DFT results

Q: What does non-SCC DFTB (tight binding) give for alpha-quartz SiO2 (at 5 GPa)?
A: The ΔH relative to P6222 is -46.04 meV/atom.

Task: estimate the PET-MAD-S 1.6 (machine-learned potential) result for GeSi2O6 in C222 (at 12 GPa).
Answer: volume 13 Å^3/atom

Q: What does optB88-vdW give for monoclinic InGe2TaTe8 in Cm, monoclinic (remark: doubtful: it includes the strain energy of another functional's geometry)?
A: The formation energy is -0.1 eV atom⁻¹.

Q: What does PBEsol give for monoclinic MnFePt2Ni4 in C2/m, monoclinic (+2.25% uniaxial strain along [001])?
A: The DOS within ~0.2 eV of EF is 0.740 states/eV per atom, the spin polarization near the Fermi level is -39.84 % and the highest spin moment of any atom is 3.415 Bohr magnetons.

Task: estimate the r²SCAN+D3(BJ)-ATM result for K2PdC2 in P-3m1.
Answer: volume 23 Å^3/atom

Q: What does PBEsol give for trigonal TaCo2Cu in P3m1, trigonal?
A: The net magnetization is 0.7 μB per atom.

Q: What does HSE06 give for orthorhombic GaAl3N4 in Pmm2, orthorhombic?
A: The calculated lowest direct band-gap energy E_dir is 4.508 eV.
As measured, Al0.75Ga0.25N (alloy, wurtzite, P63mc) has a band gap of 5.25 eV (film, 300 K, deep-UV photoluminescence).

Q: What does PBEsol give for L12 Ni3Ge (at 2 GPa) (remark: without LO-TO splitting)?
A: The highest phonon wavenumber at q = 0 (without LO–TO splitting) is 303 cm-1.

Task: estimate the PET-MAD-S 1.6 (machine-learned potential) result for orthorhombic BaLaAuSi3 in Amm2, orthorhombic.
Answer: bulk modulus B0 68 GPa

Task: estimate the PET-OMat-S (machine-learned potential) result for a 2D sheet of W2SeTe3 (+3% uniaxial strain in its plane, at right angles to a shortest lattice vector) (remark: without LO-TO splitting).
Answer: highest phonon wavenumber at q = 0 (without LO–TO splitting) 257 cm-1

Q: What does GLLB-SC give for triclinic H2SeO3 in P1, triclinic (at 4 GPa) (remark: doubtful)?
A: The hole effective mass (harmonic mean over directions) is 2.215 m0.

Task: estimate the PET-OMat-S (machine-learned potential) result for Ta3NbAl8 in P3m1.
Answer: formation energy -0.2 eV atom⁻¹

Q: What does PBEsol give for trigonal Ba2ZrTiSe6 in P-3m1, trigonal?
A: The volume is 26 Å^3/atom.

Q: What does r²SCAN give for B2 CoGa in Pm-3m, cubic (remark: doubtful: differences from other cells or methods may come from unequal k-meshes, smearings or other settings; without LO-TO splitting)?
A: The highest phonon wavenumber at q = 0 (without LO–TO splitting) is 244 cm-1.

Q: What does PBEsol0 give for sphalerite ZnSe (-0.5% biaxial strain in the (001) plane)?
A: The calculated lowest direct band-gap energy E_dir is 2.524 eV.
Experiment gives unstrained ZnSe (F-43m) a band gap of 2.7 eV (bulk).

Q: What does PBE give for Cd4Bi6ICl in C2?
A: The calculated energy band gap is 0.3 eV.

Task: estimate the PBE result for monoclinic TiTaGeSi3 in C2, monoclinic (-1.2% biaxial strain in the (100) plane).
Answer: maximum first-shell bond length around silicon 3.295 Å and out-of-plane strain ε⊥ for the (100) orientation 0.526 %

Task: estimate the HSE06 result for a 2D sheet of BiSb3Se2Te4.
Answer: calculated energy band gap 1.0 eV

Task: estimate the WC result for hexagonal ZnS in P6_3/mmc, hexagonal.
Answer: total energy with respect to the P63mc structure 212.5 meV/atom

Q: What does SevenNet-l3i5 (machine-learned potential) give for tetragonal MgInCH in P4/mmm, tetragonal?
A: The single-crystal elastic constant C44 is 33.76 GPa.

Q: What does LDA give for orthorhombic SnHfO4 in Cmmm, orthorhombic (on the lattice of SnGeO4) (remark: without LO-TO splitting)?
A: The highest phonon wavenumber at q = 0 (without LO–TO splitting) is 965 cm-1.

Task: estimate the CHGNet 0.3.0 (machine-learned potential) result for cubic Ta in Fm-3m, cubic.
Answer: volume 19 Å^3/atom
In experiments on Ta (P-421m), the volume is 18.44 Å³/atom (295 K, diffraction).

Q: What does PBEsol give for monoclinic InGaAl2O6 in Cm, monoclinic?
A: The formation energy is -2.4 eV atom⁻¹.

Q: What does MACE-MPA-0+D3(BJ) (machine-learned potential) give for monoclinic Y3AlO6 in Cm, monoclinic?
A: The polycrystalline shear modulus in the Voigt-Reuss-Hill approximation is 47.63 GPa, the modulus of elasticity (Hill average) is 121.0 GPa, the polycrystalline Poisson's ratio ν (Hill average) is 0.270, the longitudinal wave speed cL in a polycrystal is 5.774 km/s, the vt (polycrystal) is 3.239 km/s and the Debye temperature from elastic constants is 442.6 K.

Q: What does MACE-MPA-0 (machine-learned potential) give for wurtzite SnC in P63mc?
A: The min. optical phonon freq. at Γ (imag. as negative) is 86.28 cm-1.

Task: estimate the PBEsol result for monoclinic HfGeSi4O12 in C2, monoclinic.
Answer: Hf-site bond length averaged over the 4 nearest neighbours 1.929 Å

Q: What does LDA (VWN) give for CoPt2RuSi4 in Pm (at 6 GPa)?
A: The DOS within ~0.2 eV of EF is 0.296 states/eV per atom and the highest spin moment of any atom is 0.000 Bohr magnetons.

Q: What does PBE give for Ga2AlPAs2 in Cm (+1% biaxial strain in the (001) plane)?
A: The hole effective mass (harmonic mean over directions) is 0.176 m0.

Task: estimate the PBE+D3(BJ) result for trigonal TaWSe2S2 in P3m1, trigonal.
Answer: DOS within ~0.2 eV of EF 0.428 states/eV per atom

Task: estimate the PBE result for tetragonal Ga3As2Bi in I-4m2, tetragonal.
Answer: min. optical phonon freq. at Γ (imag. as negative) 40.56 cm-1

Task: estimate the PET-OMat-S (machine-learned potential) result for monoclinic In2Ge2O7 (at 3 GPa).
Answer: volume 13 Å^3/atom
Experimentally, In2Ge2O7 (C2/m) at ambient pressure has a volume of 12.54 Å³/atom (diffraction).

Q: What does PBE+D3(BJ) give for 1T-HfSe2 in P-3m1 (+1.5% shear strain between [11-20] and [0001])?
A: The min. optical phonon freq. at Γ (imag. as negative) is 93.57 cm-1.